PET-OMat-S (machine-learned potential) gives BeZn4S5 in R3m an average volume per atom of 19.1 Å³ per atom.

HSE06 predicts that ordered In<sub>0.8</sub>Al<sub>0.2</sub>As in No. 8 has an average volume per atom of 27.2 Å³ per atom.

Experimentally, unstrained BaNiO3 (P63/mmc) has a volume of 13.20 Å³/atom (diffraction). HSE06 predicts that 2H-barium nickel trioxide ((11-20)-plane biaxial strain: +1%) has an average volume per atom of 13.4 Å³ per atom.

MACE-MPA-0 (machine-learned potential) gives Au<sub>7</sub>Cu<sub>2</sub>In<sub>2</sub> intermetallic in No. 71 an average volume per atom of 18.5 Å³ per atom.

PET-OMat-S (machine-learned potential) predicts that the scandium chromium nitride Sc<sub>3</sub>CrN in No. 221 (remark: not the ground state) has an average volume per atom of 17.3 Å³ per atom.

r²SCAN predicts that CoNi in R-3m has an average volume per atom of 10.6 Å³ per atom.

r²SCAN gives Ru<sub>3</sub>Rh intermetallic in No. 25 an average volume per atom of 13.6 Å³ per atom.

HISS predicts that the calcium magnesium zinc silicide CaMgZnSi<sub>2</sub> in No. 119 has an average volume per atom of 19.6 Å³ per atom.

In the lab, Bi (R-3m) shows a volume of 34.99 Å³/atom (4 K, diffraction). PET-OMAD-S (machine-learned potential) predicts that elemental bismuth (Bi) in No. 62 (P21/m before relaxation) has an average volume per atom of 32.6 Å³ per atom.

rev-vdW-DF2 predicts that WRu<sub>3</sub> intermetallic in No. 221 has an average volume per atom of 14.1 Å³ per atom.

r²SCAN predicts that AgCuSeO4 in I-4 has an average volume per atom of 14.2 Å³ per atom.

SG4 gives thallous nitrite (TlNO<sub>2</sub>) in No. 152 an average volume per atom of 16.3 Å³ per atom.

Measurements on unstrained TaC (Fm-3m) find a volume of 11.04 Å³/atom (diffraction). r²SCAN gives tantalum(IV) carbide (TaC) in No. 189 ((10-10)-plane biaxial strain: -1%) an average volume per atom of 12.1 Å³ per atom.

HSE06 predicts that PdNi4Cu4In3 in P3m1 has an average volume per atom of 13.8 Å³ per atom.

AM05 gives the calcium indium telluride CaIn<sub>2</sub>Te<sub>4</sub> in No. 97 an average volume per atom of 33.5 Å³ per atom.

GGA-PBEsol gives AgCu<sub>3</sub>Al<sub>8</sub> intermetallic in No. 21 an average volume per atom of 15.2 Å³ per atom.

r²SCAN predicts that the tantalum tin selenide Ta<sub>2</sub>SnSe<sub>4</sub> in No. 44 ((100)-plane biaxial strain: +2.4%) has an average volume per atom of 25.0 Å³ per atom.

PET-OMat-S (machine-learned potential) predicts that the barium nickel sulfide BaNiS<sub>3</sub> in No. 194 has an average volume per atom of 21.9 Å³ per atom.

In the lab, CuSn (P63/mmc) shows a volume of 19.33 Å³/atom (diffraction). r²SCAN+rVV10 gives CuSn in I4/mmm an average volume per atom of 18.9 Å³ per atom.

GGA-PBEsol gives Fe3Al in Fm-3m (-2% biaxial strain in the (111) plane) an average volume per atom of 11.0 Å³ per atom.

GGA-PBEsol gives the sodium silver lanthanum phosphide NaAg<sub>2</sub>LaP<sub>2</sub> in No. 164 an average volume per atom of 20.5 Å³ per atom.

MEAM (force field) gives Fe<sub>2</sub>Pt intermetallic in No. 164 (under 20 GPa pressure) an average volume per atom of 11.7 Å³ per atom.

Stillinger-Weber (force field) gives ordered CdS<sub>0.25</sub>Se<sub>0.75</sub> in No. 156 an average volume per atom of 26.9 Å³ per atom.

MACE-MPA-0 (machine-learned potential) predicts that the lead magnesium tin sulfide PbMgSn<sub>2</sub>S<sub>4</sub> in No. 65 has an average volume per atom of 23.6 Å³ per atom.

Measurements on CO2 (Pa-3) at ambient pressure find a volume of 14.82 Å³/atom (150 K, diffraction). rVV10 gives carbon dioxide phase III (under 4 GPa pressure) an average volume per atom of 11.5 Å³ per atom.

In experiments on unstrained Ni (Fm-3m), the volume is 10.94 Å³/atom (293 K, diffraction). MEAM (force field) gives hexagonal close-packed nickel ([0001] axis strained uniaxially by -1.5%) an average volume per atom of 10.8 Å³ per atom.

PET-OMat-S (machine-learned potential) gives Cr<sub>4</sub>SiN<sub>3</sub> in No. 194 (remark: not the ground state) an average volume per atom of 9.7 Å³ per atom.

GGA-PBEsol predicts that WNb intermetallic in No. 65 has an average volume per atom of 16.4 Å³ per atom.

In the lab, unstrained InSb (F-43m) shows a volume of 34.12 Å³/atom (diffraction). PET-MAD-S 1.6 (machine-learned potential) predicts that InSb in Cmcm (-0.5% biaxial strain in the (010) plane) has an average volume per atom of 28.3 Å³ per atom.

Experiment gives TaPd3 (I4/mmm) a volume of 15.01 Å³/atom (diffraction). EAM (force field) gives D022 TaPd3 in I4/mmm an average volume per atom of 15.7 Å³ per atom.

HSE06 gives the barium magnesium copper arsenide Ba<sub>3</sub>Mg<sub>2</sub>Cu<sub>2</sub>As<sub>4</sub> in No. 164 an average volume per atom of 26.0 Å³ per atom.

r²SCAN predicts that the iron zinc lead oxide FeZnPb<sub>2</sub>O<sub>6</sub> in No. 146 has an average volume per atom of 12.5 Å³ per atom.